DFT (LDA) run on WSSe (P-6m2), v_W⁰ (next to 6 Se), 24-site supercell, all Δμ = 0 relative to the elemental phases (remark: doubtful: it includes the strain energy of another functional's geometry) finished: formation energy = 4.93 eV
revTPSS run on Si2GeSn (Pmm2), v_Si⁰ (next to 2 Si and 2 Sn), biaxial ε_∥ = +2% on (001) ≡ {001}_tet, 32 atoms/cell, μ_i from the pure elements (remark: doubtful: it includes the strain energy of another functional's geometry) finished: formation energy = 1.83 eV
DFT-r2SCAN run on vacancy-ordered double perovskite Cs2PtI6, (111) facet, t_film = 6.5 Å finished: EA = 4.47 eV
DFT-PBEsol run on LaFeSi (lanthanum iron silicide) (P4/nmm) finished: cell parameter a = 4.046 Å, lattice parameter c = 7.023 Å, density ρ = 6.438 g/cc, mean NN distance = 2.530 Å, smallest interatomic separation = 2.303 Å; vs experimental value: a = 4.052, c = 7.179 Å (Cu2Sb type)
DFT-PBEsol run on Cd3SSeTe (Cm), (010) facet, t_film = 4.3 Å finished: specific surface energy = 0.27 J/m^2
LAK run on Al2AsSb (P1), As_Sb⁰ (site 3 of 3), 24-site supercell, all Δμ = 0 relative to the elemental phases (remark: doubtful: it includes the strain energy of another functional's geometry) finished: formation energy = -0.99 eV
r2SCAN+rVV10 run on vacancy-ordered double perovskite K2PtBr6 (Fm-3m), (111) surface, 12.2 Å film finished: theoretical energy band gap = 1.57 eV
DFT-r2SCAN run on Si6C5Ge (Pmm2) finished: electronic DOS in a window of about ±0.4 eV centered on the Fermi energy = 0.077 states/eV per atom
DFT-PBEsol run on Co3RhAl4 intermetallic (Im-3m) finished: electronic DOS in a window of about ±0.4 eV centered on the Fermi energy = 0.424 states/eV per atom
DFT-r2SCAN run on Ba2MgInSiGe (Cm) finished: formation enthalpy = -0.50 eV atom⁻¹
DFT-PBE run on Al3P2As (P3m1), (11-20) surface, 3.9 Å film (remark: doubtful: it includes the strain energy of another functional's geometry) finished: specific surface energy = 0.65 J/m^2
DFT (LDA) run on wurtzite InN, (11-20) facet, t_film = 7.0 Å finished: mean NN distance = 2.073 Å, slab thickness between the outermost nuclei = 5.305 Å, smallest interatomic separation = 2.037 Å
PET-OMAD-S (machine-learned potential) run on Al3GaSb4 (aluminum gallium antimonide) (P-43m) finished: incompressibility = 47 GPa
DFT (LDA) run on Sr2GaVO6 (strontium gallium vanadium oxide) (Fm-3m), Ga_V⁰, supercell of 40 atoms (remark: doubtful) finished: net spin magnetisation per cell = 0.002 Bohr magnetons
DFT-PBEsol run on fcc Ag, (001) facet, t_film = 6.1 Å finished: specific surface energy = 1.13 J/m^2; vs experimental value: Ag (Fm-3m): mean surface energy = 1.14 J/m² (crystal-vapor)
DFT-PBEsol run on ZrCuSiP (P4/nmm), neutral P interstitial, 32-atom cell finished: electronic DOS in a window of about ±0.4 eV centered on the Fermi energy = 0.316 states/eV per atom
DFT-r2SCAN run on atokite (Pd3Sn), (111) facet, t_film = 13.8 Å finished: mean NN distance = 2.802 Å, slab thickness between the outermost nuclei = 11.55 Å, smallest interatomic separation = 2.773 Å
DFT-PBEsol run on Mo2S3Se (P3m1), S_Mo⁰ (next to 6 S), supercell of 24 atoms (remark: doubtful: the moment doesn't fit the electron count, so bands are partly filled on this k-mesh) finished: net spin magnetisation per cell = 0.680 Bohr magnetons, maximum local spin moment = 0.110 Bohr magnetons
DFT-HSE06 run on cubic Na3Bi, (110) facet, t_film = 13.4 Å (remark: doubtful: the gap is so narrow that the bands may be crossed or inverted) finished: theoretical direct band gap = 0.099 eV; vs experimental value: Na3Bi (bilayer (two triple layers), (001) oriented, P63/mmc): band gap = 0.41 eV (few layers, film, 2 layers, 5 K, scanning tunnelling spectroscopy)
PBEsol+D3 run on InGaSe2 (indium gallium selenide) (P3m1), 2D sheet, number of layers: 1 (remark: doubtful) finished: EA = 4.32 eV
DFT-PBEsol run on zinc blende GaAs (F-43m), N_As, 1 out of 16 finished: cell parameter a = 5.586 Å, ⟨d⟩ from the doped site to its 4 NNs = 2.043 Å, change in average atomic volume = -4.005 %
vdW-DF-cx run on vacancy-ordered double perovskite Cs2SnCl6 (Fm-3m), (110) facet, t_film = 14.6 Å finished: theoretical energy band gap = 2.57 eV; vs experimental value: bulk Cs2SnCl6 (vacancy-ordered double perovskite, Fm-3m): band gap = 3.9 eV
SevenNet-l3i5 (machine-learned potential) run on In4Al4As7Sb (Pm), S_As (site 6 of 7), 1 out of 14 finished: energy of substitution = -0.51 eV
PBE+D3(BJ) run on PbCdSe2 (lead cadmium selenide) (Pmn2_1) (remark: doubtful: it includes the strain energy of another functional's geometry) finished: formation enthalpy = -0.48 eV atom⁻¹
DFT (LDA) run on zinc blende SiC finished: average volume per atom = 10.1 Å³/atom; vs experimental value: volume = 10.35 Å³/atom (diffraction)
DFT-r2SCAN run on TiMoS2Te2 (P3m1), In_Ti, 1 out of 4 (remark: doubtful: it includes the strain energy of another functional's geometry) finished: energy of substitution = 3.15 eV
r2SCAN+D3(BJ) run on AlGa3N4 (P3m1), C substituting for N (site 4 of 4), 1 in 16 finished: energy of substitution = 3.71 eV
DFT-PBE run on TaWN2 (tantalum tungsten nitride) (P3m1), (11-20) facet, t_film = 9.1 Å finished: workfunction = 4.22 eV
BLYP run on Na5Cl3Br2 (C2/m), (100) facet, t_film = 9.1 Å finished: EA = 1.25 eV
DFT (LDA) run on TiMo (Cmmm), (100) surface, 11.1 Å film finished: workfunction = 3.93 eV
HSE06@PBE run on WMoTe4 (P-3m1), neutral Te vacancy (site 3 of 4), 36-atom cell finished: theoretical largest eigenvalue gap in the neighborhood of the Fermi level = 0.792 eV, theoretical HOMO-LUMO energy gap ΔE_HL = 0.792 eV
optB88-vdW run on AuGa intermetallic (Pnma), (001) facet, t_film = 6.5 Å (remark: doubtful: it includes the strain energy of another functional's geometry) finished: specific surface energy = 0.85 J/m^2